Calculated properties

MoInO4F [C2/m], -3% [001] uniaxial strain by optB86b-vdW → computed Eg^dir 4.038 eV
In2Cu2AuPdZr2 [P-4m2] by HSE → density of states N(E) averaged over approximately EF ± 0.2 eV 0.183 states/eV per atom
hcp In [P63/mmc] by vdW-DF-C09 → mean atomic volume 26.4 Å3/atom; vs measured: In (I4/mmm): volume 26.02 Å³/atom (diffraction)
Zn2GeSiN4 [I-42m] by PBEsol on HSE06 bands + spin-orbit coupling → isotropically averaged electron mobility μe at room temperature 774.5 cm²/Vs, basal-plane electron mobility at room temperature 850.8 cm²/Vs, electron mobility along the c axis at room temperature 622.0 cm²/Vs, electron mobility μe in the loading direction at room temperature 622.0 cm²/Vs, average electron mobility perpendicular to the stress at room temperature 850.8 cm²/Vs, direction-averaged hole drift mobility at room temperature 31.56 cm²/Vs
Nb2VZn [P4/mmm] by HSE → mean atomic volume 15.8 Å3/atom
Al3AuZr3Si2 [P-62m] by HSE12s+SOC → mean atomic volume 17.2 Å3/atom
WP (tungsten phosphide) [P-6m2] by LDA → mean atomic volume 14.1 Å3/atom; vs measured: WP (Pnma): volume 14.39 Å³/atom (diffraction)
HfGeO4 (hafnium germanate) [I-4m2] by r²SCAN → unit-cell parameter a 3.816 Å, c-axis lattice parameter 10.08 Å, density ρ 7.127 g/cm^3, average nearest-neighbor distance ⟨dNN⟩ 1.921 Å, mean nearest-neighbour (NN) distance of germanium for a coordination number of 6 1.921 Å
LaYAl2In2 [P-3m1] by WC → computed band-gap energy 0.00 eV
ZnHgCdBeS4 [Pm] by evGW@r2SCAN → computed Eg^dir 2.763 eV
stannite copper cobalt tin sulfide by GGA-PBEsol (remark: not the ground state) → lowest zone-center optical phonon frequency (negative if imaginary) 76.54 cm^-1
CaSrBaF6 [Imm2] by GGA-PBEsol → average ε∞ 2.361, orientationally averaged refractive index in the long-wavelength limit 1.537; vs measured: CaSrBaF6 (alloy, Fm-3m): refractive index 1.4458 (at 1539 nm, prism critical-angle refractometry)
ordered Cd0.8Zn0.2O [I4] by MACE-MPA-0 (machine-learned potential) → incompressibility 121 GPa
Cu2MgSnS4 [I-42m] by GGA-PBEsol (remark: doubtful) → directionally averaged lattice thermal conductivity κL at room temperature 6.976 W m⁻¹ K⁻¹, κL (⊥ c, 300 K) 7.252 W m⁻¹ K⁻¹, c-axis lattice thermal conductivity at room temperature 6.424 W m⁻¹ K⁻¹, κl,avg (300 K, no isotope scattering) 7.074 W m⁻¹ K⁻¹
ordered LaBr2I0.5Cl0.5 [Amm2] by GGA-PBEsol → static dielectric constant ε0 8.7
ThK2IBr5 [Cm] by LAK (remark: doubtful: it includes the strain energy of another functional's geometry) → excess enthalpy over a mechanical mixture of P-31m K2ThI6 and P-31m K2ThBr6 -0.139 meV/atom
AlB3N4 [P-4m2], at 3 GPa by DD-r2SCANH → computed band-gap energy 5.51 eV
rhombohedral potassium niobate [R3m] by HSE → computed band-gap energy 3.87 eV
HfRb2Cl2I4 [C2/m] by mBEEF → direction-averaged hole mass mh (harmonic mean) 1.535 m0
Ca2YS3 [P-3m1], +3% uniaxial strain along [0001] by LDA → density of states N(E) averaged over approximately EF ± 0.2 eV 0.205 states/eV per atom, ΔE vs. the undeformed cell 5.726 meV/atom, uniaxial stress σ (positive in tension) 3.017 GPa
Cd2YSbO6 [R3], on the lattice of Cd2YBiO6 by HSE → computed Eg^dir 3.172 eV
ordered Ga0.4Al0.6As0.8P0.2 [R3m] by HISS → computed Eg^dir 2.482 eV
Li2TiCrS4 [P2/m] by GGA-PBEsol → mean atomic volume 15.1 Å3/atom
InCu3Mg4 [P4/mmm] by PET-OMAD-S (machine-learned potential) (remark: doubtful: it relaxed to a cell whose proportions differ from the given one's by over 8%) → lowest zone-center optical phonon frequency (negative if imaginary) 65.89 cm^-1
Hg3BeS4 [I-42m] by GGA-PBEsol → ΔHf -0.38 eV atom⁻¹
Cu3YP2 [P-3m1] by HSE (remark: without LO-TO splitting) → highest-frequency Γ mode without LO–TO splitting 287 cm^-1
VBaPO6 [P312] by r²SCAN → density ρ 4.514 g/cm^3, average nearest-neighbor distance ⟨dNN⟩ 1.836 Å, unit-cell parameter a 4.826 Å, c-axis lattice parameter 5.748 Å, mean bond length between the P site and its 6 nearest neighbours 1.712 Å
Cd4PbTe2Se3 [Cm] by rev-vdW-DF2 → computed band-gap energy 1.24 eV
ordered LiGaSe0.5Te1.5 [C2] by PBE0+SOC → mean atomic volume 28.2 Å3/atom
LaBa2O3F [P4/nmm] by SevenNet-l3i5+D3(BJ) (machine-learned potential) → mean atomic volume 20.9 Å3/atom
B2NP [P-4m2], +1% [001] uniaxial strain by r2SCAN+D4 → ΔE vs. the undeformed cell 1.229 meV/atom, uniaxial stress σ (positive in tension) 4.831 GPa
InMoCa2N [P4/mmm] by GGA-PBEsol → density of states N(E) averaged over approximately EF ± 0.2 eV 0.821 states/eV per atom, spin polarization P close to the Fermi level -44.02 %, G_Hill 50.00 GPa, E_Hill 124.1 GPa, elastic tensor component C11 139.5 GPa, elastic tensor component C12 0.56 GPa